DFT results

InGaAl4As6 [Cm], neutral arsenic monovacancy (site 6 of 6), 36 atoms/cell
functional: DFT-LDA
calculated max. energy gap near E_F: 0.548 eV
calculated energy gap between occupied and unoccupied states: 0.000 eV

Ag2MnF5 [C2/c], magnesium on the silver site, 1 out of 8
functional: DD-RSH-CAM
calculated max. energy gap near E_F: 5.884 eV
calculated energy gap between occupied and unoccupied states: 5.884 eV
total spin magnetic moment of the cell: 1 μB
maximum atom-resolved spin moment: 4.524 μB

Cd2HgS2Se [Cmc21]
functional: HSE
calculated max. energy gap near E_F: 1.359 eV
calculated energy gap between occupied and unoccupied states: 1.359 eV

KNaOsCl6 [P312], Zn substituting for Na, 1 in 6
functional: CAM-B3LYP
remark: doubtful
calculated max. energy gap near E_F: 1.798 eV

CaIn2TiO6 [R3]
functional: HSE
calculated max. energy gap near E_F: 4.322 eV
calculated energy gap between occupied and unoccupied states: 4.322 eV

NbOCl2Br [C2]
functional: GGA-PBEsol
calculated max. energy gap near E_F: 2.356 eV
calculated energy gap between occupied and unoccupied states: 2.356 eV

Ga2B5N6As [Cm], Cd substituting for Ga (3-fold site), 1 in 6
functional: HSE
calculated max. energy gap near E_F: 0.508 eV

RbMgBO3 [P213], neutral magnesium monovacancy, 24 atoms/cell
functional: HSE12s
calculated max. energy gap near E_F: 4.641 eV
calculated energy gap between occupied and unoccupied states: 0.123 eV
total spin magnetic moment of the cell: 2 μB
maximum atom-resolved spin moment: 0.440 μB

Ca2MnSe3 [Cmcm], copper on the manganese site, 1 out of 6
functional: GGA-PBEsol
calculated max. energy gap near E_F: 0.427 eV
calculated energy gap between occupied and unoccupied states: 0.000 eV

Ge11Si [P-4m2]
functional: HSEsol
calculated max. energy gap near E_F: 0.740 eV
calculated energy gap between occupied and unoccupied states: 0.740 eV

La2Cl5At [Pm]
functional: DD-r2SCANH
calculated max. energy gap near E_F: 5.154 eV
calculated energy gap between occupied and unoccupied states: 5.154 eV

ZrSn3S8 [P3m1], phosphorus on the sulfur site (site 4 of 8), 1 out of 24
functional: HSE06+D3(BJ)
calculated max. energy gap near E_F: 0.932 eV
calculated energy gap between occupied and unoccupied states: 0.932 eV
total spin magnetic moment of the cell: 1 μB
maximum atom-resolved spin moment: 0.454 μB

BaCuBiTe3 [P-1]
functional: r²SCAN
calculated max. energy gap near E_F: 0.704 eV
calculated energy gap between occupied and unoccupied states: 0.704 eV

SrIn2O4 [Fd-3m], N substituting for O, 1 in 16
functional: DD-r2SCANH
calculated max. energy gap near E_F: 3.596 eV
calculated energy gap between occupied and unoccupied states: 3.596 eV
total spin magnetic moment of the cell: 1 μB
maximum atom-resolved spin moment: 0.605 μB
observed: undoped SrIn2O4 (tunnel structure, Pnma): band gap = 3.6 eV

Ba2AlTaO6 [R-3m], titanium on the aluminum site (site 1 of 2), 1 out of 4
functional: HSE
calculated max. energy gap near E_F: 3.313 eV
calculated energy gap between occupied and unoccupied states: 0.000 eV
total spin magnetic moment of the cell: 1 μB
maximum atom-resolved spin moment: 0.646 μB

Ag2MnSnS4 [I-42m], lead on the silver site, 1 out of 8
functional: r²SCAN
remark: doubtful: the moment doesn't fit the electron count, so bands are partly filled on this k-mesh
calculated max. energy gap near E_F: 0.388 eV
calculated energy gap between occupied and unoccupied states: 0.000 eV
observed: undoped Ag2MnSnS4 (monoclinic): band gap = 2.0 eV

CsKMg2Sb2 [P4mm]
functional: HSE
calculated max. energy gap near E_F: 1.605 eV
calculated energy gap between occupied and unoccupied states: 1.605 eV

CdHg4Zn3Te8 [Cmm2], neutral zinc on the mercury site (site 1 of 3), 32 atoms/cell
functional: DD-r2SCANH
calculated max. energy gap near E_F: 0.948 eV
calculated energy gap between occupied and unoccupied states: 0.948 eV

BaMg2S3 [Immm], selenium on the sulfur site (6-fold site), 1 out of 27
functional: MN15
calculated max. energy gap near E_F: 4.154 eV
calculated energy gap between occupied and unoccupied states: 4.154 eV

KLiPdCl6 [P312]
functional: mBEEF
calculated max. energy gap near E_F: 1.907 eV
calculated energy gap between occupied and unoccupied states: 1.907 eV

La2Zr2O7 pyrochlore, arsenic on the oxygen site (next to 4 La), 1 out of 28
functional: GGA-PBEsol
calculated max. energy gap near E_F: 2.297 eV
calculated energy gap between occupied and unoccupied states: 0.383 eV

MnTiF6 [R-3], neutral titanium monovacancy, 32 atoms/cell
functional: GGA-PBEsol
calculated max. energy gap near E_F: 1.127 eV
calculated energy gap between occupied and unoccupied states: 0.000 eV

Ga3Al3AsSb5 [Pm]
functional: GGA-PBEsol
calculated max. energy gap near E_F: 0.285 eV
calculated energy gap between occupied and unoccupied states: 0.285 eV

Zn3S2Se [I-4m2], indium on the zinc site (next to 4 S), 1 out of 15
functional: HSE
remark: doubtful: the moment doesn't fit the electron count, so bands are partly filled on this k-mesh
calculated max. energy gap near E_F: 1.984 eV
calculated energy gap between occupied and unoccupied states: 0.000 eV
total spin magnetic moment of the cell: 0.750 μB
maximum atom-resolved spin moment: 0.242 μB

HfPtS2Se2 [P3m1]
functional: r2SCAN+D3(BJ)
calculated max. energy gap near E_F: 0.649 eV
calculated energy gap between occupied and unoccupied states: 0.649 eV

In3Al2NP4 [Cm], neutral interstitial hydrogen, 30 atoms/cell
functional: HSE
calculated max. energy gap near E_F: 0.574 eV
calculated energy gap between occupied and unoccupied states: 0.303 eV
total spin magnetic moment of the cell: 1 μB
maximum atom-resolved spin moment: 0.093 μB

W2Se3Te [Pmm2]
functional: r2SCAN+rVV10
calculated max. energy gap near E_F: 1.045 eV
calculated energy gap between occupied and unoccupied states: 1.045 eV

MoF5 [C2/c]
functional: PBEsol0
calculated max. energy gap near E_F: 3.072 eV
calculated energy gap between occupied and unoccupied states: 2.565 eV
maximum atom-resolved spin moment: 0.584 μB

SnPtS4 [P3m1], neutral Pt vacancy, 24-atom cell
functional: rev-vdW-DF2
calculated max. energy gap near E_F: 0.290 eV
calculated energy gap between occupied and unoccupied states: 0.290 eV

InAl4N5 [Imm2], neutral N vacancy (next to 3 Al and 1 In), 50-atom cell
functional: GGA-PBEsol
calculated max. energy gap near E_F: 2.254 eV
calculated energy gap between occupied and unoccupied states: 0.181 eV
observed: Al0.8In0.2N (alloy, P63mc): band gap = 4.44 eV (film, in the basal plane, 300 K, spectroscopic ellipsometry)

PtPdS4 [P21/c], neutral sulfur monovacancy (next to 2 Pt and 1 S), 24 atoms/cell
functional: HSE
calculated max. energy gap near E_F: 0.543 eV
calculated energy gap between occupied and unoccupied states: 0.543 eV

La2PbCl2 [P-3m1]
functional: HSE12
calculated max. energy gap near E_F: 0.844 eV
calculated energy gap between occupied and unoccupied states: 0.844 eV